First-principles data

Formula; Space group; System; Functional; Remark; Result; lab value
Mo2S3Se; -; nanosheet, ε_biax = -0.5% in plane; HSE06@PBE; -; computed band gap Eg 2.29 eV; -
B3 aluminium phosphide; -; +1.6% isotropic strain within the (110) plane; PBE; -; V/N 21.3 Å^3/atom; -
SiGeO4; P2_1, #4; -1.5% isotropic strain within the (001) plane; RPBE; doubtful; harmonic average of the effective mass of holes over crystal directions 3.797 m0; -
Ga3AlAs3P; Pm, #6; -; GFN1-xTB (tight binding); -; V/N 23.0 Å^3/atom; -
LuScSi2O7; C2, #5; pressure: 8 GPa; r2SCAN; -; harmonic average of the effective mass of holes over crystal directions 2.750 m0; -
Hf3Si3N8; P-6; -; MACE-MPA-0 (machine-learned potential); -; bulk elastic modulus 140 GPa; -
Ni3Pd; Pmmn, #59; -; SevenNet-l3i5 (machine-learned potential); -; V/N 12.1 Å^3/atom; -
Cd3CoS4; Amm2, #38; -; PET-OMat-S (machine-learned potential); without LO-TO splitting; highest Γ-point phonon frequency 296 cm⁻¹; -
HfZrTi2Se8; P3m1, #156; -; rev-vdW-DF2; -; electronic density of states near the Fermi level (within about 0.4 eV) 0.308 states/eV per atom; -
Al3PAs2; P3m1, #156; -; LDA; -; harmonic average of the effective mass of holes over crystal directions 0.272 m0; -
FeSi-type AuBe; -; -; LDA; -; V/N 12.4 Å^3/atom; volume = 12.71 Å³/atom (diffraction)
Sr2TiSnO6; P4/mmm, #123; -; PBEsol; -; computed band gap Eg 1.93 eV; -
K4SnS4; P-43m, #215; +1.5% isotropic strain within the (001) plane; PBE; -; conduction-band effective mass 0.41 m0; -
Cd6SeTe5; Cmmm, #65; -; r2SCAN; -; ΔEf -0.42 eV per atom; -
cristobalite-type boron arsenate; I-4, #82; -; PBEsol; -; V/N 11.6 Å^3/atom; volume = 11.26 Å³/atom (diffraction)
tungstic oxide; Cmcm, #63; uniaxially strained by +1.2% along [001]; MACE-MPA-0 (machine-learned potential); -; "strain energy per atom 2.810 meV/atom; uniaxial stress (tension positive) 5.222 GPa"; -